Simulation summary

| crystal | space group | system | experiment | theory | remark | result |
|---|---|---|---|---|---|---|
| AlGa2CdLa | I-4m2 | - | - | HSE06 | - | formation energy per atom -0.5 eV per atom |
| PbSr2BaSb2O | I4mm | - | - | SevenNet-0 (machine-learned potential) | - | formation energy per atom -1.3 eV per atom |
| Ir5Sr | P6/mmm | - | - | LDA | - | volume 17 Å3/atom |
| Y2O3 | R-3c | - | Y2O3 (Ia-3): bulk modulus = 146 GPa (powder, equation of state) | PBEsol | - | incompressibility 147 GPa |
| GaNaO2 | I-42d | - | - | LDA | - | calculated VBM–CBM gap 2.8 eV |
| HgSnSeTe | P63mc | - | - | vdW-DF | - | conduction-band effective mass 0.46 m_0 |
| Ca2Co3Ag | R-3m | - | - | PBEsol | without LO-TO splitting | highest-frequency Γ mode without LO–TO splitting 238 1/cm |
| AlV5 | Cmmm | - | - | LDA | - | formation energy per atom -0.1 eV per atom |
| PtRu | Pm-3m | on the lattice of RuAl | - | r2SCAN | - | average nearest-neighbor distance ⟨d_NN⟩ 2.583 Å; mean distance between the platinum site and the 8 closest atoms 2.583 Å |
| chalcopyrite GaCuSe2 | I-42d | - | volume = 21.76 Å³/atom (293 K, diffraction) | r2SCAN+D4 | - | volume 22 Å3/atom |
| VNbTiN3 | Cm | - | - | r2SCAN+SOC | - | volume 10 Å3/atom |
| Zn6Nb2Sc | P6/mmm | - | - | TM | - | formation energy per atom -0.2 eV per atom |
| FeSi4 | Fmmm | - | - | HSE06 | - | volume 14 Å3/atom |
| YAgS2 | P2/m | - | - | r2SCAN | - | ε(0) 16 |
| Mg2BaP2 | I4/mmm | - | - | TASK | - | calculated VBM–CBM gap 1.6 eV |
| Ga5AlP5As | P3m1 | - | - | PET-MAD-S 1.6 (machine-learned potential) | - | volume 21 Å3/atom |
| C2H6Zn | P21/c | at 1 GPa | - | HSE06+D3 | - | calculated smallest valence-to-conduction band gap at the same k-point 5.713 eV |
| Cu2NiMn | I4/mmm | on the lattice of MnPtCu2 | - | LDA | - | calculated VBM–CBM gap 0.0 eV |
| tetragonal TiPbO3 | P4mm | +2% biaxial strain in the (110) plane | unstrained TiPbO3 (P4mm): thermal conductivity = 2 W/(m K) (single crystal) | PBEsol | - | lowest optical phonon frequency at Γ (imaginary shown as negative) 87.52 1/cm; κ_lat ⊥ c at 300 K 4.980 W/m-K |
| Fr6O2IBr | P-6m2 | - | - | HISS | - | calculated VBM–CBM gap 2.8 eV |
| Al6GaP7 | I-4m2 | - | - | r2SCAN | doubtful | conduction-band effective mass 0.34 m_0 |
| Pt2RhSc | P4/mmm | on the lattice of ScRhAu2 | - | PBEsol | - | product of resistivity and electron mean free path in the ab plane 8.027 10⁻¹⁶ Ω m²; ρλ figure of merit for c-axis transport 7.710 10⁻¹⁶ Ω m² |
| CdBe4Te5 | I-4m2 | - | - | r2SCAN | - | m_h* (harmonic average over directions) 0.343 m_0 |
| TiCd | P-6m2 | on the lattice of MgTi | - | PBEsol | - | calculated VBM–CBM gap 0.0 eV |